Simulation summary

1. TiTaGe2 (P4/mmm): PBEsol atomic volume 17.2 Å^3/atom
2. tetragonal WRu2 (I4/mmm): r2SCAN atomic volume 14.4 Å^3/atom
3. wurtzite ZnS: PBEsol atomic volume 19.2 Å^3/atom [lab value: volume = 19.81 Å³/atom (diffraction)]
4. trigonal BeAl2C2 (P-3m1): r2SCAN atomic volume 9.8 Å^3/atom